Computed values

[PBE0, of the electrons alone, at long wavelengths] pyrochlore Y2Hf2O7 (Fd-3m): birefringence Δn = 0.000, index of refraction = 1.988
[Boltzmann equation in PET-MAD, on a structure that the potential relaxed and DFT didn't] Ga2ZnTe4 (I-4), temperature: 300: relative weight of the Wigner coherence term in κ_lat at room temperature (BTE with an ML interatomic potential) = 0.67 %, 4ph share of the total scattering rate of heat-carrying phonons at room temperature (phonon BTE with an ML potential) = 7.5 %, phonon mean free path at 50% cumulative lattice thermal conductivity at room temperature (BTE, machine-learning potential) = 99.2 nm, BTE-calculated a-axis lattice thermal conductivity κL at room temperature using a machine learning potential (MLP) = 5.79 W m-1 K-1, lattice thermal conductivity along the b axis at room temperature from the Boltzmann transport equation with a machine-learning potential = 5.79 W m-1 K-1, lattice thermal conductivity κL in the c direction at room temperature from the phonon BTE with a machine learning interatomic potential = 6.80 W m-1 K-1
[r2SCAN with independent particles and HSE06's gap] BiYCaSrO6 (P-1): Abbe value = 24.6, spread of the absorption onset energy E_onset between polarisations = 0.04 eV, high-frequency dielectric constant ε∞ in the independent-particle approximation = 3.92, maximum theoretical power conversion efficiency (PCE) of a solar absorber layer 500 nm thick = 0.0 %, absorption coefficient at 589 nm = 0.00 per μm
[Kwant, on bands from HSE06 with spin-orbit coupling] GaMg2SbN4 (Pc), donors: 5, acceptors: 5, bias: 0.3: tunneling current density at 0.3 V reverse bias = -2.1 log₁₀ of A/cm², zero-bias tunnelling resistance-area product R0A = 3.2 log₁₀ of Ω cm², forward peak current density of the tunnel junction = -5 log₁₀ of A/cm²
[r2SCAN0] rhombohedral perovskite AlLaO3: formation energy = -3.71 eV atom⁻¹ [experiment: formation enthalpy -1801.6 kJ/mol, or -3.7345 eV/atom (perovskite, 298 K)]
[DD-RSH-CAM with spin-orbit coupling] Cu2PbO2 (C2/c): theoretical band gap = 1.67 eV [experiment: band gap 1.7 eV (powder, optical measurement)]
[r2SCAN] Sr2SbCl (R-3m), (0001) surface (remark: may be polar): γ_surf = 0.55 J m-2
[r2SCAN] ZrHfSb (P4/nmm), (1 1 0) surface: WF = 3.62 eV
[r2SCAN] Cs2LiTbCl6 (Fm-3m), (100) surface: γ_surf = 0.23 J m-2
[r2SCAN] MoSc2O6 (P4_2/mnm): crystallographic density Dx = 4.45 g/cm^3, E_compound − E_competing phases = 50 meV atom⁻¹, cohesion energy = 6.47 eV atom⁻¹
[HSEsol] SnAl4S8 (R3m): formation energy = -1.04 eV atom⁻¹
[r2SCAN+rVV10] In2TeSe (P-6m2): theoretical band gap = 0.40 eV
[r2SCAN+rVV10] Ga3LaCaS7 (Cmm2), (1 3 1) surface: γ_surf = 0.67 J m-2
[r2SCAN] AlTi8 (Cmcm): shear modulus G = 57 GPa, tensile modulus = 148 GPa
[r2SCAN+rVV10] MgDy4S7 (Cm), (1 0 1) surface: γ_surf = 0.75 J m-2
[r2SCAN] ZrPd8In7 (Pm-3m): formation energy = -0.60 eV atom⁻¹